{"formula": "Cu2O", "sg": "Pn-3m", "xc": "PBEsol+D3(BJ)", "calculated band gap [eV]": 0.59, "experimental value": "band gap 2.2 eV (0 K)"}
{"formula": "cubic cesium antimonide", "case": "at 1.5 GPa", "xc": "DFT (PBEsol)", "calculated band gap [eV]": 0.86, "experimental value": "Cs3Sb (DO3, Fm-3m) at ambient pressure: band gap 1.6 eV"}
{"formula": "ordered BaZr0.5Ti0.5O3", "sg": "Fm-3m", "case": "at 10 GPa", "xc": "DFT (PBE)", "calculated band gap [eV]": 2.47, "experimental value": "BaZr0.5Ti0.5O3 (alloy, Pm-3m) at ambient pressure: band gap 3.3 eV (diffuse reflectance)"}
{"formula": "RbZn4As3 (rubidium zinc arsenide)", "sg": "P4/mmm", "case": "+1.5% biaxial strain in the (001) plane, other dimensions held", "xc": "DFT (PBE)", "calculated band gap [eV]": 0.00, "experimental value": "unstrained RbZn4As3 (P4/mmm): band gap 0.58 eV (polycrystal, Arrhenius fit of intrinsic resistivity above 595 K)"}